crystal; space group; system; functional; remark; result; measured
NiCoAl(110) surface; F-43m; 3.9 Å thick film; DFT-PBE; -; "density of states within about 0.2 eV of the Fermi level 1.284 states/eV per atom; spin polarisation near the Fermi level -60.37 %; largest spin moment on one atom 1.337 μB"; -
WAlN2(11-20) surface; P3m1; 8.9 Å thick film; DFT (r2SCAN); -; density of states within about 0.2 eV of the Fermi level 0.252 states/eV per atom; -
CoPd; C2/m; -; DFT (r2SCAN); -; "density of states within about 0.2 eV of the Fermi level 0.853 states/eV per atom; mean Fermi velocity 3.469 10⁵ m/s; spin polarisation near the Fermi level -72.13 %; largest spin moment on one atom 2.108 μB"; CoPd (alloy, Fm-3m): ordered moment 2 μB (for Co, neutron diffuse scattering)
ZrTiGe2Si2; C2; (100) surface, 8.7 Å film; DFT (LDA); -; density of states within about 0.2 eV of the Fermi level 0.459 states/eV per atom; -
Pt2NiTe3; C2/m; (100) surface, 8.3 Å film; PW91; -; density of states within about 0.2 eV of the Fermi level 0.545 states/eV per atom; -
CuSe(110) surface; F-43m; 3.8 Å thick film; DFT-PBEsol; -; density of states within about 0.2 eV of the Fermi level 1.063 states/eV per atom; -
CoNi3Si4; -; film with its surfaces parallel to the (100) planes, ≈8-Å-thick layer with the outermost Si substituted by Sn, indices in the ordered crystal's lattice basis; DFT-PBE; -; density of states within about 0.2 eV of the Fermi level 0.393 states/eV per atom; -
VSi2; -; film with its surfaces parallel to the (0001) planes, approx. thickness 8 Å, W instead of the outermost V; PW91; -; density of states within about 0.2 eV of the Fermi level 0.565 states/eV per atom; -
C16 Zr2Fe(101) surface; -; 10.4 Å thick film; DFT (r2SCAN); -; density of states within about 0.2 eV of the Fermi level 1.071 states/eV per atom; -
MgO; -; film with its surfaces parallel to the (110) planes, approx. thickness 14 Å, Ni instead of the outermost Mg; DFT-PBE; -; "density of states within about 0.2 eV of the Fermi level 0.199 states/eV per atom; spin polarisation near the Fermi level -97.04 %; largest spin moment on one atom 1.500 μB"; -
Ti2PtZn(110) surface; P4mm; 6.8 Å thick film; DFT-PBE; -; density of states within about 0.2 eV of the Fermi level 1.108 states/eV per atom; -
ZrRuSi2; Pmc21; -; DFT (r2SCAN); -; density of states within about 0.2 eV of the Fermi level 0.433 states/eV per atom; -
HfW2TiO8(010) surface; Cmmm; 6.9 Å thick film; DFT-PBEsol; -; density of states within about 0.2 eV of the Fermi level 0.568 states/eV per atom; -
RuPdGeSi(100) surface; P21; 14.4 Å thick film; DFT-PBEsol; -; density of states within about 0.2 eV of the Fermi level 0.315 states/eV per atom; -
Cu3Ti-type Cu3Sn(100) surface; -; 8.5 Å thick film; DFT-PBEsol; -; density of states within about 0.2 eV of the Fermi level 0.270 states/eV per atom; -
Sb2Te3(010) surface; Immm; 6.2 Å thick film; DFT-PBEsol; doubtful; density of states within about 0.2 eV of the Fermi level 0.476 states/eV per atom; -